formula	space group	system	functional	remark	result	observed
TiTaC₂ (titanium tantalum carbide)	R-3m, #166	-	DFT-PBEsol	-	a 3.097 Å; length of lattice vector c 15.11 Å; crystallographic density Dx 10.03 g/cm³; average nearest-neighbor distance 2.181 Å; shortest bond length from Ti to its first coordination sphere 2.174 Å; longest center-to-vertex distance in the Ti coordination polyhedron 2.174 Å	-
As5 O9 Rb3	P31m, #157	-	DFT-HSE06	-	computed bandgap energy 4.23 eV	-
Ge1 Pb1 Pt2	Pmn2₁, #31	-	WC	doubtful: it includes the strain energy of another functional's geometry	heat of formation -0.31 eV atom⁻¹	-
MgZnSe₂ (magnesium zinc selenide)	R-3m, #166	-	DFT (LDA)	-	computed minimum direct band gap 0.554 eV	-
PtS₂ (platinum sulfide)	P-3m1, #164	-	PBE+D3(BJ)	-	crystallographic density Dx 8.313 g/cm³; average nearest-neighbor distance 2.392 Å; a 3.579 Å; length of lattice vector c 4.667 Å; avg. NN distance at the S site (3 neighbors) 2.392 Å	density = 7.66 g/cm³ (hexagonal, powder), a = 3.543, c = 5.039 Å (Cd(OH)2 type, 293 K, X-ray powder diffraction)
Br1 In2 N1	R3m, #160	pressurized to 1 GPa	DFT-PBEsol	-	a 3.574 Å; length of lattice vector c 24.66 Å; crystallographic density Dx 5.908 g/cm³; average nearest-neighbor distance 2.514 Å	-
zincblende GaN	-	under uniaxial strain of +1.5% in the [111] direction, other dimensions fixed	revPBE	-	E(ε) − E(0) 2.879 meV per atom; σ (uniaxial, tension positive) 5.178 GPa	-
hcp Mo	-	-	PET-MAD-S 1.6 (machine-learned potential)	-	structural energy difference ΔE relative to the bcc phase 502.6 meV per atom	-
CoAl₂ intermetallic	I4/mmm, #139	-	DFT-PBE	without LO-TO splitting	top zone-centre optical mode 453 cm⁻¹	-
Lu₄AlNbO₁₀ (lutetium aluminum niobium oxide)	Cc, #9	-	DFT-r2SCAN	-	harmonic average of the effective mass of holes over crystal directions 4.411 m0	-
ilmenite-type LiNbO₃	-	-	PBE0@PBE	-	computed minimum direct band gap 6.631 eV	LiNbO3 (R3c): smallest direct gap = 4.3 eV (single crystal, 298 K, direct transition)
Br4 Cu1 Sb1	P2/m, #10	-	DFT (LDA)	-	Hill shear modulus 10.28 GPa; E_VRH 28.10 GPa; polycrystalline Poisson's ratio ν (Hill average) 0.367; aggregate compressional wave velocity VP 3.030 km s⁻¹; transverse elastic wave velocity in the polycrystal 1.389 km s⁻¹	-
rutile-type CaBr₂	-	pressurized to 3 GPa	DFT-r2SCAN	doubtful	electron band mass 0.73 m0	-
WMoTe4	P-6m2	-	PET-MAD-S 1.6+D3(BJ) (machine-learned potential)	-	cell volume per atom 25.7 Å3/atom	-
Co3 Ge2 Nb3 Si1	P-6, #174	-	MACE-MPA-0 (machine-learned potential)	-	lowest optical phonon frequency at Γ (imaginary shown as negative) 83.40 cm⁻¹	-
SrHfN₂ (strontium hafnium nitride)	P4/nmm, #129	pressurized to 20 GPa	revTPSS	-	harmonic average of the effective mass of holes over crystal directions 0.449 m0	-
S5 Se3 Sn3 Ti1	P3m1, #156	under uniaxial strain of +2.4% in the [1-100] direction, other dimensions fixed	PBE+D3(BJ)	-	shortest bond length from Sn to its first coordination sphere 2.580 Å; longest center-to-vertex distance in the Sn coordination polyhedron 2.702 Å	-
Tl₂Te₅ (thallium telluride)	I4/m, #87	-	PW91	-	cell volume per atom 36.3 Å3/atom	-
InGaS₂ (indium gallium sulfide)	P-3m1, #164	+0.75% isotropic strain within the (0001) plane	PET-OMAD-S+D3(BJ) (machine-learned potential)	-	cell volume per atom 22.7 Å3/atom	-
ZrTiN₂ (zirconium titanium nitride)	Cmmm, #65	-1% isotropic strain within the (010) plane	DFT (LDA)	-	DOS within ~0.4 eV of EF 0.380 states/eV per atom	-
RbF (rubidium fluoride)	P6₃/mmc, #194	-	SCAN	-	cell volume per atom 27.3 Å3/atom	RbF (Fm-3m): volume = 22.43 Å³/atom (diffraction)
WMo₆ intermetallic	Fmmm, #69	+2.25% isotropic strain within the (001) plane	r2SCAN+rVV10	-	DOS within ~0.2 eV of EF 0.520 states/eV per atom; E(ε) − E(0) 21.82 meV per atom; mean in-plane normal stress in the tension-positive convention 9.648 GPa	-
CsCl-type SiRu	Pm-3m, #221	-	DFT-PBEsol	-	heat of formation -0.69 eV atom⁻¹	SiRu (phase not stated): formation enthalpy = -15.9 kcal/mol (298 K)
β-BiI	-	(100) plane strained biaxially by +1%, remaining dimensions unchanged	r2SCAN+D3(BJ)	-	average nearest-neighbor distance 3.088 Å; shortest bond length from I to its first coordination sphere 3.117 Å; longest center-to-vertex distance in the I coordination polyhedron 3.131 Å	-
FeRhNi2	Fm-3m	on the lattice of FeCoNi2	DFT (LDA)	-	magnetic moment 0.72 Bohr magnetons per atom	-
PrV₄Ir₄Al₄ intermetallic	I4/mmm, #139	-	DFT-PBE	-	cell volume per atom 16.1 Å3/atom	-
Ag4 Se1 Te1	Pc, #7	-	HSE06@PBE	-	computed bandgap energy 0.21 eV	-
NaCl (sodium chloride)	-	+1.5% axial strain in the [111] direction	GW (G₀W₀@PBE)	-	computed bandgap energy 8.06 eV	unstrained NaCl (NaCl type, Fm-3m): band gap = 8.5 eV
CoPd intermetallic	Pm, #6	-	DFT-PBEsol	-	a 4.552 Å; b-axis lattice constant 2.636 Å; length of lattice vector c 8.619 Å; crystallographic density Dx 10.79 g/cm³; average nearest-neighbor distance 2.531 Å; angle between the a and c axes of the conventional cell 100.2 deg	-
BeZnTe₂ (beryllium zinc telluride)	P-4m2, #115	-	SevenNet-l3i5 (machine-learned potential)	-	cell volume per atom 26.4 Å3/atom	-
B2 IrAl	Pm-3m, #221	pressurized to 5 GPa	DFT-PBE	-	DOS within ~0.2 eV of EF 0.269 states/eV per atom; mean Fermi speed 4.527 10⁵ m/s	-
Ge2 N8 Si2 Sn1 Zr1	Pm, #6	+3% isotropic strain within the (010) plane	DFT-PBE	-	a 8.516 Å; b-axis lattice constant 3.109 Å; length of lattice vector c 8.555 Å; crystallographic density Dx 4.416 g/cm³; average nearest-neighbor distance 1.856 Å; shortest bond length from Sn to its first coordination sphere 2.013 Å	-